Simulation summary

Formula  Symmetry  Case  Method  Remark  Result  experiment
TaTi$_3$C$_2$Al$_2$  No. 25  -  r²SCAN  -  theoretical density 5.642 g/cm^3; average nearest-neighbor distance 2.319 Å; lattice parameter along the a axis 3.021 Å; unit cell dimension b 5.665 Å; unit-cell parameter c 6.923 Å; average distance from the Al site to its 10 nearest neighbors 2.905 Å  -
Co$_2$Ag$_3$Ru  No. 156  at the lattice parameters of RuNi$_3$Co$_2$  r²SCAN  -  average nearest-neighbor distance 2.410 Å; average distance from the Ag site to its 12 nearest neighbors 2.578 Å  -
MoCu$_2$Se$_4$  No. 121  under +1.2% shear between [100] and [001]  rev-vdW-DF2  -  threshold energy for strong absorption (10 per micrometer) 1.448 eV; reflectance at 589 nm 40.02 %; optical constant n at 589 nm 3.785; extinction coefficient at 589 nm 1.532; optical constant n at 193 nm 2.124; extinction coefficient at 193 nm 1.446  -
RhTiCoSe$_4$  No. 8  -  HSE06  -  calculated VBM–CBM gap 0.51 eV  -
C$_{16}$H$_4$F$_{10}$N$_4$  No. 2  under 1 GPa  DSH  -  calculated VBM–CBM gap 4.88 eV  -
Cu$_2$MgF$_{12}$  No. 115  under 1 GPa  rev-vdW-DF2  doubtful: the gap is so narrow that the bands may be inverted  reciprocal of the direction-averaged inverse hole effective mass 2.048 m_0  -
CdZn$_2$Mg$_3$Se$_3$Te$_3$  No. 8  -  GGA-PBEsol  -  heat of formation -0.77 eV/atom  -
Mo$_2$NbZrSi$_2$  No. 31  -  vdW-DF-cx  -  DOS within ~0.4 eV of E$_F$ 0.611 states/eV per atom  -
Pd$_8$Hf  No. 139  -  LDA  -  heat of formation -0.46 eV/atom  -
SrCu3Ge4O12  Im-3  +2% biaxial strain in the (001) plane, other dimensions held  HSE06  -  calculated VBM–CBM gap 3.27 eV  -
Co$_3$Fe  No. 59  -  GGA-PBEsol  -  lattice parameter along the a axis 3.950 Å; unit cell dimension b 4.883 Å; unit-cell parameter c 8.508 Å; theoretical density 9.416 g/cm^3; average nearest-neighbor distance 2.423 Å; shortest Co nearest-neighbour distance 2.422 Å  -
C14H12N2Se4  P-1  -  BEEF-vdW  -  DOS within ~0.4 eV of E$_F$ 0.108 states/eV per atom  -
FeNi$_2$Nb  No. 123  -  MS1  -  total magnetic moment per atom 0.53 μB per atom  -
Y$_4$SnS$_7$  No. 164  -  rev-vdW-DF2  -  atomic volume 25.1 A^3/atom  -
ordered Ba$_{0.5}$Sr$_{0.5}$ZrO$_3$  No. 38  biaxially strained by -2% in the (100) plane  mBJ  doubtful: the result may have an error that comes from the set-up or the analysis  reciprocal of the direction-averaged inverse hole effective mass 1.481 m_0  -
YbPt3B2  P6/mmm  -  r²SCAN  4f levels left out  calculated VBM–CBM gap 0.00 eV  -
PtCo$_3$  No. 139  under uniaxial strain of -1.5% in the [001] direction  r²SCAN  -  DOS within ~0.2 eV of E$_F$ 0.899 states/eV per atom; spin polarisation in the vicinity of the Fermi level -70.43 %; max. atomic spin moment m$_s$ 2.006 Bohr magnetons  -
In3Ga2As3Sb2  I-4m2  -1.6% uniaxial strain along [100]  PET-MAD-S 1.6 (machine-learned potential)  -  atomic volume 28.4 A^3/atom  -
SrCd3Al2  P6/mmm  -  SevenNet-0 (machine-learned potential)  -  lowest zone-centre optic mode frequency (negative when imaginary) 25.23 cm-1  -
Cs2TiCl4IBr  I4mm  -  GGA-PBEsol  -  heat of formation -1.78 eV/atom  -
vysotskite (palladium sulfide)  -  under uniaxial strain of +2.4% in the [100] direction  r²SCAN0  -  calculated minimum direct band gap 1.925 eV  unstrained PdS (P42/m): band gap 1.6 eV
ordered Mg$_{0.375}$Hg$_{0.625}$S  No. 160  under 2 GPa  HSE06  -  calculated minimum direct band gap 1.355 eV  -
CuTiSi  No. 194  -  GGA-PBEsol  -  calculated VBM–CBM gap 0.00 eV  -
PbInIO$_6$  No. 149  -  HSE06  -  atomic volume 15.0 A^3/atom  -
gamma-SeO2  Pmc21  -1% biaxial strain in the (001) plane  rev-vdW-DF2  -  atomic volume 14.2 A^3/atom  unstrained SeO2 (P42/mbc): volume 14.65 Å³/atom (173 K, diffraction)
Ni$_2$FeTa  No. 123  -  r²SCAN+rVV10  -  total magnetic moment per atom 0.23 μB per atom  -
Fe$_3$Ta$_2$Zr  No. 123  biaxially strained by -1.2% in the (001) plane  GGA-PBEsol  -  DOS within ~0.2 eV of E$_F$ 0.781 states/eV per atom; spin polarisation in the vicinity of the Fermi level 52.93 %; max. atomic spin moment m$_s$ 0.831 Bohr magnetons; magnetocrystalline anisotropy energy (MAE, easy axis positive) -0.097 meV per atom; MAE per unit volume (positive for easy-axis anisotropy) -1.092 MJ/m³; orbital moment m$_{orb}$ of the most strongly magnetic element 0.019 Bohr magnetons  -
NiFe$_5$Cr$_2$  No. 139  -  r²SCAN+rVV10  doubtful  heat of formation 0.09 eV/atom  -
C$_{14}$H$_{30}$Cl$_2$N$_4$O$_8$  No. 1  under 4 GPa  r²SCAN+D3(BJ)  doubtful: the cell isn't fully relaxed; without LO-TO splitting  top zone-centre optical mode 3507 cm-1  -
NbCoBa$_2$O$_6$  No. 225  -  GGA-PBEsol  doubtful: two programs disagree under PBEsol  calculated minimum direct band gap 0.491 eV  -
RuNbGe  No. 187  -  WC  without LO-TO splitting  top zone-centre optical mode 280 cm-1  -
Ag$_4$Au$_5$Pd  No. 65  -  EAM (force field)  -  atomic volume 16.6 A^3/atom  -